* In2AsSb in R-3m: HSE06 hybrid DFT calculated energy gap 0.0 eV; vs observed: InAs0.50Sb0.50 (alloy, zinc blende, F-43m): band gap = 0.11 eV (film, 5 K, magneto-infrared transmission)
* TaNbWAg3 in Pm: HSE06 hybrid DFT calculated energy gap 0.0 eV
* MnNi2Al in Fm-3m: DFT-LDA calculated energy gap 0.0 eV
* CoPt2Ni in P4/mmm: PBEsol+DMFT calculated energy gap 0.0 eV